NS [P21/c], 3 GPa; PBEsol+D4 (remark: doubtful: a label or description may not fit the structure that was computed); softest optical mode frequency at q = 0 (negative if unstable): 118.0 cm^-1
wurtzite BAs [P63mc]; GFN1-xTB (tight binding); mean atomic volume: 13.1 Å³/atom [experiment: BAs (F-43m): volume = 13.63 Å³/atom (diffraction)]
Rh6Os3NbTa2 [C2/m]; vdW-DF (remark: doubtful: it includes the strain energy of another functional's geometry); TaOsRh2–NbOsRh2 mixing energy (P4/mmm endmembers as reference): -0.090 meV per atom
C49 HfSi2, under biaxial strain of +0.5% in the (010) plane; DFT (r2SCAN); unit cell dimension a: 3.674 Å; unit-cell parameter b: 14.53 Å; c-axis lattice parameter: 3.660 Å; density ρ: 7.979 g/cc; avg. NN distance rNN: 2.564 Å; smallest first-neighbour distance of hafnium: 2.701 Å [experiment: HfSi2 (Cmcm): a = 3.677, b = 14.55, c = 3.649 Å (X-ray diffraction, on the paper's own axes); unstrained HfSi2 (Cmcm): density = 7.981 g/cm³ (X-ray)]
Y3LuO6 [P3m1]; DFT (r2SCAN); conduction-band effective mass: 0.81 mₑ
Zn3Cd2MgSe6 [Cm]; r2SCAN+D3(BJ)-ATM; formation energy per atom: -0.88 eV per atom
Pb2AlYMg [P3m1]; PBEsol+SOC; computed band gap: 0.00 eV
ZrBa6Se8 [Fm-3m]; PET-OMAD-S (machine-learned potential); K0: 38 GPa
Pt2Ru [C2/m]; PBEsol+SOC; density of electronic states g(E) within roughly 0.4 eV on either side of the Fermi level: 1.281 states/eV per atom
ZrHfAs2S2 [Imm2]; DFT-PBEsol; mean atomic volume: 18.4 Å³/atom
Mo4Sr2SiGe3C2 [I4mm]; DFT-PBEsol; mean atomic volume: 16.7 Å³/atom
La2GaSn [Amm2], on the lattice of Sr2GaSn; DFT-PBEsol; electron-phonon resistivity at 300 K: 106.5 μΩ cm
Zn2ScBaGe2 [P-3m1]; AM05; density of electronic states g(E) within roughly 0.2 eV on either side of the Fermi level: 0.443 states/eV per atom
CClF3 [Cmc21], 2 GPa; rVV10; softest optical mode frequency at q = 0 (negative if unstable): 48.34 cm^-1
PtBaSb2 [P2/m]; DFT-PBEsol; mean atomic volume: 28.1 Å³/atom
Al3In4Sb4As3 [R3m]; DFT (r2SCAN); formation energy per atom: -0.30 eV per atom
InGaTe2 [R-3m]; DFT (r2SCAN); formation energy per atom: -0.30 eV per atom
VCsCl6 [R-3]; DFT-PBEsol (remark: without LO-TO splitting); highest-frequency Γ mode without LO–TO splitting: 342 cm^-1
TiZrHfSe6 [P3m1]; rVV10; mean atomic volume: 24.8 Å³/atom
Al3RhNiNb [I4/mmm]; DFT (r2SCAN); mean atomic volume: 13.9 Å³/atom
TiRu2Sb [P4/mmm]; MN15-L; density of electronic states g(E) within roughly 0.2 eV on either side of the Fermi level: 0.569 states/eV per atom; average band velocity magnitude at EF: 3.483 10⁵ m/s
Al3GaPSb3 [Cm]; HSE12s; computed minimum direct band gap: 1.125 eV; harmonic mean of the directional hole effective masses: 0.205 mₑ
Ga3BP3Sb [Amm2]; RS-DDH; computed minimum direct band gap: 1.429 eV
BeZn3Te4 [P-43m], +3% biaxial strain in the (001) plane, other dimensions held; BLYP+D3(BJ)-ATM; energy difference ΔE with respect to the unstrained lattice: 15.99 meV per atom; mean in-plane normal stress in the tension-positive convention: 3.023 GPa